compound & symmetry & system & experimental value & method & remark & result \\
\hline
PdNi$_{3}$B$_{2}$ & Fmm2 & uniaxially strained by +2% along [100], zero transverse strain & - & r²SCAN & - & average nearest-neighbour interatomic distance 2.151 Å; shortest Ni–X distance (X in the first shell) 2.129 Å; longest Ni–X distance (X = first-shell neighbor) 2.220 Å \\
La$_{2}$Au$_{2}$CuPt$_{3}$ & Cm & under biaxial strain of +1.2% in the (001) plane & - & r²SCAN & - & lattice parameter a 10.96 Å; b-axis length 4.400 Å; lattice constant c 6.861 Å; mass per unit volume 13.25 g/cm³; average nearest-neighbour interatomic distance 2.706 Å; shortest Pt–X distance (X in the first shell) 2.512 Å \\
Nb$_{4}$CoP & P4/mcc & - & volume = 15.58 Å³/atom (diffraction) & PBEsol & - & V/N 15.2 Å3/atom \\
Pb$_{2}$Hf$_{2}$ZrO$_{8}$ & C2/m & - & - & WC & - & theoretical E$_{g}$ (direct) 3.446 eV \\
InAl$_{4}$AsSb$_{4}$ & Imm2 & at the lattice parameters of GaAl$_{4}$AsSb$_{4}$ & - & GW (G₀W₀@r2SCAN) & - & theoretical E$_{g}$ (direct) 2.031 eV \\
Ca$_{2}$HfTiO$_{6}$ & I4/m & at p = 3 GPa & - & r²SCAN & - & V/N 11.8 Å3/atom \\
Y$_{2}$Ru$_{2}$O$_{7}$ pyrochlore & - & -0.5% uniaxial deformation along [001] & - & HSE06 & doubtful: the cells may be in different spin or electronic states, so their differences needn't come from the stated change & magnetization M 0.00 μB per atom \\
Hf$_{2}$S$_{2}$SeTe & Cm & at p = 1 GPa & - & mBEEF & - & DOS within ~0.2 eV of E$_{F}$ 0.065 states/eV per atom \\
Zn$_{7}$CuO$_{8}$ & P4/mmm & - & - & HSE06 & doubtful & theoretical VBM–CBM gap 1.22 eV \\
RuW$_{3}$Ni$_{2}$Ag$_{2}$Al$_{8}$ & Fmmm & - & - & MACE-MPA-0 (machine-learned potential) & - & lowest ω$_{opt}$(Γ) (< 0 if imaginary) 41.55 1/cm \\
Ag$_{5}$Cu$_{3}$ & Amm2 & +0.8% uniaxial deformation along [010] & - & PET-OMAD-S (machine-learned potential) & - & V/N 14.7 Å3/atom \\
Hf$_{4}$Mn$_{2}$Fe$_{3}$Co$_{3}$ & C2/m & - & - & HSE06 & - & theoretical VBM–CBM gap 0.00 eV \\